Computed values

Stillinger-Weber (force field) gives ordered Hg0.5Zn0.5S [R3m] (at 6 GPa) a lowest q = 0 optical phonon frequency ν_opt (minus sign if imaginary) of 88.88 cm⁻¹.
PET-OMat-S (machine-learned potential) gives CoNiIn2 [P4/mmm] (+2% biaxial strain in the (100) plane, other dimensions held) a strain-induced change in total energy of 8.763 meV per atom and an average in-plane stress (tensile positive) of 4.304 GPa.
DFT (PBEsol) predicts that NaCl-type AgI has a theoretical Eg (direct) of 2.471 eV. Measurements on AgI (wurtzite, P63mc) find a band gap of 2.8 eV (300 K).
DFT (PBE) gives Mg2HfGeO6 [R3] a me* of 0.45 m_e.
MACE-MPA-0+D3(BJ) (machine-learned potential) gives TiPBr [P3m1] a shear modulus (VRH average) of 20.62 GPa, an aggregate Young's modulus Y (VRH) of 51.71 GPa, a single-crystal elastic constant C11 of 73.65 GPa, a single-crystal elastic constant C12 of 14.72 GPa, a single-crystal elastic constant C13 of 15.73 GPa and a single-crystal elastic constant C33 of 75.17 GPa.
DFT-LDA gives ordered Si0.5Ge0.5 [Pmm2] an a-axis lattice constant of 3.906 angstrom, a unit cell dimension b of 11.71 angstrom, a c-axis length of 5.495 angstrom, a density of 3.993 g/cm³, a ⟨dNN⟩ of 2.369 angstrom and a minimum distance from Ge to its nearest neighbors of 2.382 angstrom.
DFT-LDA gives W2MoReTe8 [Pm] (at 6 GPa) an average DOS within approximately ±0.4 eV of the Fermi level of 0.407 states/eV per atom.
PBE+D3 predicts that In2GaAl3N6 [Cm] (-1.6% uniaxial strain along [010]) has a theoretical Eg (direct) of 1.601 eV.
SevenNet-l3i5 (machine-learned potential) predicts that Cu2ScN2I [I-4m2] has a formation energy from the elements of -0.25 eV atom⁻¹.
HSE06@PBE predicts that double perovskite Ca3WO6 (+1.6% biaxial strain in the (001) plane) has a theoretical energy gap of 4.90 eV. Measurements on unstrained Ca3WO6 (P21/c) find a band gap of 3.6 eV (powder, diffuse reflectance).
PET-OMat-S (machine-learned potential) gives RuTiSi4 [R-3m] a lowest q = 0 optical phonon frequency ν_opt (minus sign if imaginary) of 139.5 cm⁻¹.
DFT-LDA gives Ge2As2Te5 [P-3m1] (-1.2% biaxial strain in the (0001) plane) (remark: without LO-TO splitting) an ω_max(Γ) of 201 cm⁻¹.
DFT (PBEsol) gives WMo2N3 [C2/m] (-1.2% uniaxial strain along [001]) a longest W–neighbour distance in the first coordination sphere of 2.154 angstrom and a mean transverse strain ε_trans of 0.346 %.
PET-OMAD-S (machine-learned potential) gives Ta2S5 [C2/m] (remark: doubtful: it relaxed to a cell whose proportions differ from the given one's by over 8%) a volume of 23.9 A^3/atom.
DFT (PBEsol) predicts that tetragonal HfO2 (+1.6% biaxial strain in the (001) plane) has a low-frequency dielectric constant of 163.0. When HfO2 (phase not stated) is measured, the static permittivity is 25 (gate dielectric).
DFT (PBE) predicts that CdMnTe2 [P-4m2] has a largest on-site spin moment of 4.134 μ_B.
DFT-LDA predicts that CsCl-type CsAu has a volume of 31.0 A^3/atom. Measurements on it find a volume of 38.71 Å³/atom (diffraction).
RPBE gives rock-salt RbBr [Fm-3m] a directionally averaged hole effective mass (harmonic mean) of 1.948 m_e.
DFT (PBEsol) gives PbAlGeH [P3m1] (+3% uniaxial strain along [0001], other dimensions held) an average DOS within approximately ±0.2 eV of the Fermi level of 0.126 states/eV per atom, a strain-induced change in total energy of 2.672 meV per atom and an applied uniaxial stress (σ > 0 for tension) of 1.485 GPa.
r²SCAN+rVV10 gives WMo3Te8 [Pmm2] (-1% biaxial strain in the (010) plane) a strain-induced change in total energy of 2.618 meV per atom and an average in-plane stress (tensile positive) of -1.619 GPa.
SevenNet-0 (machine-learned potential) gives wurtzite BeTe a volume of 22.8 A^3/atom.
PBE+D3(BJ) predicts that rutile GeO2 [P42/mnm] has a volume of 9.6 A^3/atom. As measured, it has a volume of 9.23 Å³/atom (diffraction).
DFT (PBE) gives galaxite (MnAl2O4) (on the lattice of MnFe2O4) a net spin moment of 0.71 Bohr magnetons per atom.
DFT (r2SCAN) gives Al3As2P [P3m1] a lowest q = 0 optical phonon frequency ν_opt (minus sign if imaginary) of 73.35 cm⁻¹.
DFT (r2SCAN) predicts that Ag3Ni2In [P-6m2] (+2% biaxial strain in the (0001) plane) (remark: doubtful) has a strain-induced change in total energy of 5.865 meV per atom.
PET-OMat-S (machine-learned potential) gives HfNbV2O8 [P2] a volume of 12.9 A^3/atom.
vdW-DF-cx gives NiAg2Cu4 [I4mm] (at 16 GPa) a theoretical energy gap of 0.00 eV.
DFT (PBEsol) gives Na3Ag3O2I2 [P-4m2] (-1% biaxial strain in the (001) plane) a strain-induced change in total energy of 0.776 meV per atom and an average in-plane stress (tensile positive) of -0.569 GPa.
hybrid DFT (HSE06) predicts that Mo4GaSe4S4 [Cm] (-2.25% uniaxial strain along [001]) has a net spin moment of 0.08 Bohr magnetons per atom.
DFT (PBE) gives Lu4Mn5Fe3 [P63/mmc] a volume of 15.2 A^3/atom.
vdW-DF-cx gives a nanosheet of TiSnS2Se2 (remark: doubtful) a work function Φ of 5.91 eV.
PW91 gives Pd4Co2Si3 [Amm2] (no spin) (remark: doubtful: it includes the strain energy of another functional's geometry) a total energy with respect to the ferromagnetically initialised solution of 11.89 meV per Co atom.